When CsCl-type CaPd is calculated with r2SCAN, the D(E) averaged from about 0.4 eV below to about 0.4 eV above E$_{F}$ is 0.347 states/eV per atom.
When the neutral point defect Ru$_{Ti}$ (site 3 of 3) in rhombohedral Ti$_{5}$Ru$_{2}$C$_{3}$ in No. 166 (40 atoms/cell) is calculated with r2SCAN, the D(E) averaged from about 0.4 eV below to about 0.4 eV above E$_{F}$ is 0.512 states/eV per atom.
When orthorhombic La$_{2}$TiMn$_{3}$B$_{4}$ in No. 21 is calculated with MACE-MPA-0 (machine-learned potential), the cell volume per atom is 14.3 Å³/atom.
We ran r2SCAN on SrZn2InGa in Imm2 and found that its E$_{f}$ is -0.39 eV/atom.
When monoclinic Rb$_{2}$Se$_{5}$ in No. 12 is calculated with revTPSS, the average electron effective mass is 0.69 m_0.
When the point defect Ta$_{Zr}$ in trigonal ZrMo$_{2}$SiC$_{4}$ in No. 156 (on 1 of 4 sublattice sites) is calculated with HISS, the D(E) averaged from about 0.4 eV below to about 0.4 eV above E$_{F}$ is 0.176 states/eV per atom.
We ran r²SCAN+rVV10 on the (010) monoclinic La2NiRuO6 surface in P21/c (11.3 Å thin film) and found that its largest atomic spin magnetic moment is 1.638 Bohr magnetons.
When the (11-20) surface of CaLaRh4In2 in P-6m2 (4.5 Å film) is calculated with r2SCAN, the work function φ is 3.41 eV.
When orthorhombic BaIrS$_{2}$ in No. 63 is calculated with MACE-MPA-0 (machine-learned potential), the bulk elastic modulus is 55 GPa.
We ran PBEsol on the neutral point defect V$_{S}$ (site 2 of 2) in monoclinic ordered CdS$_{0.5}$Se$_{0.5}$ in No. 8 (32 atoms/cell) and found that its calculated largest gap near E$_{F}$ is 1.271 eV and its calculated gap between the highest occupied and lowest unoccupied levels is 1.271 eV.
When the neutral point defect V$_{S}$ (site 1 of 2) in trigonal Zr$_{3}$S$_{4}$Se$_{2}$ in No. 164 (36 atoms/cell) is calculated with r2SCAN (remark: doubtful: the moment doesn't fit the electron count, so bands are partly filled on this k-mesh), the net μ$_{spin}$ per cell is 1.872 Bohr magnetons and the largest atomic spin magnetic moment is 0.241 Bohr magnetons.
We ran PBEsol on monoclinic ordered GeTe$_{0.5}$S$_{1.5}$ in No. 5 and found that its shear sound speed (polycrystalline) is 1.736 km s⁻¹ and its Debye temperature from elastic constants is 193.0 K.
We ran B3LYP on monoclinic In$_{4}$Ga$_{2}$B$_{2}$As$_{7}$N in No. 8 (far configuration) and found that its calculated gap between the highest occupied and lowest unoccupied levels is 0.000 eV.
When the point defect Cd$_{Ta}$ in tetragonal TaMoN in No. 129 (on 1 of 8 sublattice sites) is calculated with HSE06, the D(E) averaged from about 0.4 eV below to about 0.4 eV above E$_{F}$ is 0.190 states/eV per atom.
When CdSnTe2 in P4/mmm is calculated with LAK, the D(E) averaged from about 0.4 eV below to about 0.4 eV above E$_{F}$ is 0.211 states/eV per atom.
We ran r²SCAN+rVV10 on tetragonal TlCuS in No. 129 and found that its E$_{f}$ is -0.37 eV/atom. As measured, TlCuS (P4/nmm) has a formation enthalpy of -88.31 kJ/mol (298 K, EMF of cells with a Cu+ solid electrolyte).